Simulation summary

[rVV10] C₄H₄TlI₃N₂ (P-1) (remark: doubtful): average electron effective mass = 1.50 m₀
[DFT (r2SCAN)] Ge₄Si₇C (P3m1), -1.5% (0001) biaxial strain: strain energy per atom = 6.041 meV atom⁻¹, average in-plane normal stress (+ tensile, − compressive) = -3.415 GPa
[MACE-MPA-0 (machine-learned potential)] Cu₈CoTi₇ (Pmm2), ε_[001] = -1.5%, uniaxial: strain energy per atom = 1.032 meV atom⁻¹, uniaxial stress (tension positive) = -1.631 GPa
[DFT (PBEsol)] caesium hexafluorobromate (R-3m), ε_[0001] = -1.5%, uniaxial: strain energy per atom = 0.201 meV atom⁻¹, uniaxial stress (tension positive) = -0.214 GPa
[r²SCAN+rVV10] C₅H₅NO₃S (P2₁/c), 6 GPa: average volume per atom = 8 Å3/atom; vs experiment: C5H5NO3S (P21/c) at ambient pressure: volume 10.26 Å³/atom (298 K, diffraction)
[hybrid DFT (HSE06)] HfNa₂Cs₂Se₄ (C222): theoretical min. direct gap = 3.614 eV
[DFT (r2SCAN)] Ga₂Ag₂Y (I4/mmm): bulk modulus B0 = 92 GPa
[r²SCAN+rVV10] Cs₃SO₄Cl (P-43m): average electron effective mass = 0.49 m₀
[hybrid DFT (HSE06)] Mg2PbZnSe4 (Pm): ρ_calc = 4.814 g/cm³, average distance from each atom to its closest neighbor = 2.555 Å, a = 7.073 Å, b = 4.225 Å, unit-cell parameter c = 8.077 Å, conventional unit-cell parameter β = 114.4 deg
[SevenNet-0 (machine-learned potential)] LaScO3 (P2/c): lowest zone-centre optic mode frequency (negative when imaginary) = -63.62 cm⁻¹
[optB88-vdW] MoWNb₂Se₈ (Pmm2): average DOS within approximately ±0.4 eV of the Fermi level = 0.437 states/eV per atom
[r²SCAN+D3(BJ)] C6H8O4 (P1) (remark: doubtful): average electron effective mass = 2.57 m₀